First-principles data

GGA-PBEsol predicts that Co2AgCu [P2/m, monoclinic] (biaxial ε_∥ = +1.5%, (001) plane) has a lattice constant a of 4.453 Å, a lattice constant b of 2.630 Å, a lattice constant c of 4.520 Å, a density of 9.565 g/cm³, a mean distance to the nearest neighbour of 2.586 Å and a shortest distance from Cu to its first shell of neighbours of 2.586 Å. LDA predicts that AgLi5AlSn [R3m, rhombohedral] has a density of states within about 0.2 eV of the Fermi level of 0.322 states/eV per atom. GW (G₀W₀@PBE) gives ordered Mg0.5Zn0.5O [R-3m, rhombohedral] (+2.4% strain along the [0001] axis, no transverse cell relaxation) a calculated smallest direct gap of 4.280 eV. Experiment gives Mg0.5Zn0.5O (alloy, P63mc) a band gap of 4.5 eV (film). HSEsol predicts that TiO2 [P42/nmc, tetragonal] has a calculated band gap of 3.92 eV. When TiO2 (phase not stated) is measured, the band gap is 3.0 eV (298 K). GGA-PBE predicts that PtPdGe2 [Pmc21, orthorhombic] (+3% strain along the [001] axis, no transverse cell relaxation) has a density of states within about 0.2 eV of the Fermi level of 0.274 states/eV per atom. SCAN gives MoReS3Te [P3m1, trigonal] a density of states within about 0.2 eV of the Fermi level of 0.350 states/eV per atom, a spin polarisation near the Fermi level of 38.23 % and a largest spin moment on one atom of 0.510 μB. LDA gives ordered GaSb0.5As1.5 [Imm2, orthorhombic] a density of states within about 0.2 eV of the Fermi level of 0.214 states/eV per atom. PBE0 predicts that AgCrSe2 [R3m, rhombohedral] has a magnetic moment of 0.75 μB per atom. Experiment gives it a saturation moment per atom of 0.7 μB (hexagonal delafossite-type, polar R3m, single crystal, in a saturating field, pulsed-field magnetization). PBE+U predicts that Mn2SbVO6 [P-1, triclinic] has a magnetic moment of 0.00 μB per atom. GGA-PBEsol gives Ga4As3N [P-43m] a density of 5.548 g/cm³, a mean distance to the nearest neighbour of 2.199 Å, a lattice constant a of 5.371 Å and a mean distance from the N site to its 4 nearest neighbours of 2.062 Å. HSE gives a 2D form of PbO an ionization energy of 5.38 eV. PBE+U gives AgCrS2 [R3m, rhombohedral] a largest spin moment on one atom of 3.288 μB. When it is measured, the ordered moment is 2.66 μB (for Cr, at 1.5 K, by neutron diffraction, on a powder).